crystal	space group	functional	result	expt.
Ca2AlVO6	R-3	DFT-HSE06	theoretical least direct gap 2.93 eV	-
SbSBr	Pnma	DFT-HSE06	theoretical least direct gap 2.58 eV	band gap = 2.2 eV (single crystal, photoconductivity spectrum)
CaInAlS4	I-4	DFT-r2SCAN	theoretical least direct gap 3.03 eV	-
KMn2PSe	I4mm	DFT-HSE06	theoretical least direct gap 1.99 eV	-
KInSe2	I-42d	r²SCAN+rVV10	theoretical least direct gap 1.78 eV	KInSe2 (C2/c): optical gap = 2.71 eV (at an unstated temperature, from a Tauc plot of absorption, on a film)
NaAlI4	I-4	r²SCAN+rVV10	theoretical least direct gap 4.32 eV	-
YSeBr	Pmmn	DFT-HSE06	theoretical least direct gap 3.25 eV	-
Sr2GaNbO6	I4/m	DFT-r2SCAN	theoretical least direct gap 3.90 eV	band gap = 3.8 eV (powder, diffuse reflectance)
La2MnCrO6	C2/m	DFT-HSE06	theoretical least direct gap 2.98 eV	-
MgZn(SeCN)4	P-1	DFT-HSE06	theoretical least direct gap 4.32 eV	-
post-perovskite NaMgF3	-	DFT-HSE06	theoretical least direct gap 9.26 eV	-
CuPSe	Cc	DFT-HSE06	theoretical least direct gap 1.27 eV	-
TlGeCl3	P21/m	DFT-HSE06	theoretical least direct gap 4.01 eV	-
Ba2Mg3SiAs2	P63/mmc	DFT-HSE06	theoretical least direct gap 0.91 eV	-
YNbO4	I41/amd	DFT-HSE06	theoretical least direct gap 5.69 eV	YNbO4 (C2/c): optical gap = 4.3 eV (luminescence excitation spectrum)
BeGa2O4	P21/m	DFT-HSE06	theoretical least direct gap 4.84 eV	-
Zn2OF2	C2/c	DFT-HSE06	theoretical least direct gap 3.32 eV	-
CaMgNH	P3m1	DFT-HSE06	theoretical least direct gap 3.52 eV	-
CsClF	I4/mmm	DFT-HSE06	theoretical least direct gap 5.00 eV; density 3.49 g/cm³	-
Sr2SnO4	Cmce	DFT-HSE06	theoretical least direct gap 4.72 eV	optical gap = 4.6 eV (roughly, at an unstated temperature, by optical absorption)
Sr2RuH6	Fm-3m	DFT-HSE06	theoretical least direct gap 3.71 eV	-
LiBiOTe	P3m1	DFT-HSE06	theoretical least direct gap 1.72 eV	-
CaTe2	Pa-3	DFT-HSE06	theoretical least direct gap 2.64 eV	-
YH2Br	R-3m	DFT-HSE06	theoretical least direct gap 2.70 eV	-
ScAlBr6	C2	DFT-r2SCAN	theoretical least direct gap 3.41 eV	-
perovskite CsCaCl3	-	DFT-HSE06	theoretical least direct gap 6.98 eV	-
Lu(TeO3)F	P21/m	DFT-HSE06	theoretical least direct gap 4.58 eV	-
Zn3WN4	I-42m	DFT-r2SCAN	theoretical least direct gap 2.63 eV	-
In2TeSe2	R3m	DFT-HSE06	theoretical least direct gap 0.36 eV	-
Cs3Tl(TeO3)2	P3	DFT-r2SCAN	theoretical least direct gap 3.59 eV	-
Ca2NbO3N	Pca21	DFT-r2SCAN	theoretical least direct gap 2.43 eV	-
YAgS2	I41md	DFT-HSE06	theoretical least direct gap 3.15 eV	-